{"formula": "ordered BBr0.5Cl2.5", "sg": "Pm", "xc": "r²SCAN+rVV10", "mean atomic volume [A^3/atom]": 25.8}
{"formula": "CuMoRh2", "sg": "Pmmn", "xc": "r2SCAN", "mean atomic volume [A^3/atom]": 13.6}
{"formula": "Cl8In2KTl", "sg": "I-4", "xc": "r²SCAN+rVV10", "mean atomic volume [A^3/atom]": 29.5}
{"formula": "Ag2AlCaF8", "sg": "P2/m", "xc": "r2SCAN", "mean atomic volume [A^3/atom]": 14.0}
{"formula": "Au2NaRbSe2", "sg": "Amm2", "xc": "r²SCAN+rVV10", "mean atomic volume [A^3/atom]": 28.6}
{"formula": "HfS2Sn", "sg": "R-3m", "xc": "r2SCAN", "mean atomic volume [A^3/atom]": 23.7}
{"formula": "MgMnO2", "sg": "P21/m", "xc": "r²SCAN+U", "mean atomic volume [A^3/atom]": 10.2}
{"formula": "SrRuGa", "sg": "P4/nmm", "xc": "r2SCAN", "mean atomic volume [A^3/atom]": 23.8}
{"formula": "Cu2As2O7", "sg": "C2/m", "lab value": "Cu2As2O7 (C2/c): volume = 12.40 Å³/atom (293 K, diffraction)", "xc": "r²SCAN+U", "mean atomic volume [A^3/atom]": 11.7}
{"formula": "F6FeTl2", "sg": "P-1", "xc": "r²SCAN+U", "mean atomic volume [A^3/atom]": 15.6}
{"formula": "La2O2S", "sg": "P63/mmc", "lab value": "La2O2S (P-3m1): volume = 19.70 Å³/atom (diffraction)", "xc": "r2SCAN", "mean atomic volume [A^3/atom]": 20.0}
{"formula": "Co7La12Zr", "sg": "R-3", "xc": "r2SCAN", "mean atomic volume [A^3/atom]": 27.9}
{"formula": "C2PSTi4", "sg": "P-6m2", "xc": "r2SCAN", "mean atomic volume [A^3/atom]": 12.5}
{"formula": "TiVI6", "sg": "P-31m", "xc": "r²SCAN+U+rVV10", "mean atomic volume [A^3/atom]": 36.0}
{"formula": "Mg2Pd3Zn", "sg": "P4/mmm", "xc": "r2SCAN", "mean atomic volume [A^3/atom]": 15.1}
{"formula": "O13P2Pb8", "sg": "C2/m", "lab value": "volume = 16.77 Å³/atom (diffraction)", "xc": "r²SCAN+rVV10", "mean atomic volume [A^3/atom]": 16.6}
{"formula": "MgO12Rb4U3", "sg": "Im-3m", "xc": "r2SCAN", "mean atomic volume [A^3/atom]": 15.7}
{"formula": "Ba3Pt2Sb3", "sg": "Cmcm", "xc": "r²SCAN+rVV10", "mean atomic volume [A^3/atom]": 31.2}
{"formula": "BaSe2Y", "sg": "R3m", "xc": "r²SCAN+rVV10", "mean atomic volume [A^3/atom]": 28.8}
{"formula": "GeTi2V", "sg": "P4/mmm", "xc": "r2SCAN", "mean atomic volume [A^3/atom]": 15.5}
{"formula": "As2Fr2Ga2O", "sg": "C2/m", "xc": "r²SCAN+rVV10", "mean atomic volume [A^3/atom]": 26.9}
{"formula": "AlBaF2LiMg2O10Si3", "sg": "P1", "xc": "r2SCAN", "mean atomic volume [A^3/atom]": 11.9}
{"formula": "In2Ta2NbS6", "sg": "R32", "xc": "r2SCAN", "mean atomic volume [A^3/atom]": 22.5}
{"formula": "Au3CaSb", "sg": "P21/c", "xc": "r2SCAN", "mean atomic volume [A^3/atom]": 22.0}